{"formula": "Ca2LaNbO6", "sg": "R3", "case": "+2% biaxial strain in the (0001) plane", "xc": "DFT-PBEsol", "static dielectric constant": 24.1, "experiment": "unstrained Ca2LaNbO6 (P21/c): static permittivity 23 (ceramic, at microwave frequency)"}
{"formula": "O3 Pb2", "sg": "P2_1/c", "case": "at 8 GPa", "xc": "DFT-PBEsol", "remark": "doubtful", "static dielectric constant": 29.0, "experiment": "O3 Pb2 (P21/c) at ambient pressure: static permittivity 15 (powder, 300 K, dielectric measurement)"}
{"formula": "Ga3 Hf1 Ir3 Mg3 Ti2", "sg": "Imm2", "xc": "DFT-PBEsol", "remark": "doubtful", "static dielectric constant": 36.6}
{"formula": "half-Heusler TiIrSb", "xc": "AM05", "static dielectric constant": 25.8}
{"formula": "FrInO2", "sg": "I-42d", "case": "+2% uniaxial strain along [100]", "xc": "DFT-PBEsol", "static dielectric constant": 14.2}
{"formula": "CsK3Au2Sb2", "sg": "Pm", "case": "on the lattice of CsK3Au2As2", "xc": "DFT-r2SCAN", "remark": "doubtful", "static dielectric constant": 10.6}
{"formula": "B1 Mg3 N3", "sg": "P6_3/m", "xc": "DFT (LDA)", "static dielectric constant": 12.0}
{"formula": "Be1 Hg1 Se3 Zn1", "sg": "Imm2", "xc": "DFT-PBEsol", "remark": "doubtful", "static dielectric constant": 14.7}
{"formula": "Ba1 Mg5 P4", "sg": "P-3m1", "case": "+2.25% uniaxial strain along [1-100], other dimensions held", "xc": "DFT-r2SCAN", "static dielectric constant": 20.8}
{"formula": "Al1 As1 H1 Na1", "sg": "P6_3mc", "case": "at 12 GPa", "xc": "PBEsol+D3(BJ)-ATM", "static dielectric constant": 9.6}
{"formula": "Mg2CdZnS4", "sg": "P-4m2", "xc": "DFT-PBEsol", "static dielectric constant": 8.0}
{"formula": "Cd1 K2 S4 Sn1", "sg": "I-42m", "case": "at 6 GPa", "xc": "DFT-r2SCAN", "static dielectric constant": 8.0}
{"formula": "Al1 Ga1 Se5", "sg": "I-4", "case": "at 1.5 GPa", "xc": "r2SCAN+D3(BJ)-ATM", "static dielectric constant": 21.1}
{"formula": "Bi2 Nb1 O8 Ta1", "sg": "P2", "xc": "DFT-r2SCAN", "static dielectric constant": 55.0}
{"formula": "ordered In0.2Al0.8P", "sg": "I-4m2", "xc": "r2SCAN+D3(BJ)", "static dielectric constant": 10.0}
{"formula": "YLu2ScO6", "sg": "P1", "xc": "DFT-r2SCAN", "static dielectric constant": 12.7}